Simulation summary

In experiments on MgO (Fm-3m), the volume is 9.28 Å³/atom (77 K, diffraction). We ran PBEsol on B1 MgO and found that its mean atomic volume is 9.3 Å³ per atom.
Measurements on CeO2 (Fm-3m) find a volume of 13.20 Å³/atom (diffraction). We ran PET-OMat-S (machine-learned potential) on fluorite CeO2 and found that its mean atomic volume is 13.6 Å³ per atom.
We ran r2SCAN on NbTa2VC4 (P4/mmm) and found that its mean atomic volume is 10.7 Å³ per atom.
When Sn2GeSi (P-4m2) is calculated with LDA, the mean atomic volume is 26.5 Å³ per atom.
We ran LDA on SrMg2As2 (P-3m1) and found that its mean atomic volume is 23.8 Å³ per atom.
In experiments on CaC2 (P-1) at ambient pressure, the volume is 16.32 Å³/atom (diffraction). We ran r2SCAN+D3(BJ) on CaC2-I (I4/mmm) (at 15 GPa) and found that its mean atomic volume is 13.2 Å³ per atom.
When ZrTiGe (R3m) is calculated with LDA, the mean atomic volume is 19.2 Å³ per atom.
When YNi2B2C (I4/mmm) is calculated with r2SCAN, the mean atomic volume is 10.7 Å³ per atom.
When L1₂-ordered AgPd3 is calculated with LDA, the mean atomic volume is 14.5 Å³ per atom.
We ran PBE on SiGe (P3m1) and found that its mean atomic volume is 22.1 Å³ per atom.
In the lab, TaAl3 (I4/mmm) at ambient pressure shows a volume of 15.75 Å³/atom (293 K, diffraction). When D022 TaAl3 (I4/mmm) (at 3 GPa) is calculated with rev-vdW-DF2, the mean atomic volume is 15.5 Å³ per atom.
When Ga3NP2 (Imm2) is calculated with PBEsol, the mean atomic volume is 16.8 Å³ per atom.
When hexagonal ZnTiO3 is calculated with optB88-vdW, the mean atomic volume is 10.6 Å³ per atom.
When CdInAlO4 (R3m) is calculated with PBEsol, the mean atomic volume is 12.2 Å³ per atom.
We ran PBEsol on TiAl (P-3m1) (2 + 2 superlattice) and found that its mean atomic volume is 16.4 Å³ per atom.
In the lab, unstrained BaAlGeH (P3m1) shows a volume of 21.32 Å³/atom (300 K, diffraction). When BaAlGeH (P3m1) (-1.6% uniaxial strain along [0001]) is calculated with SevenNet-0 (machine-learned potential), the mean atomic volume is 21.9 Å³ per atom.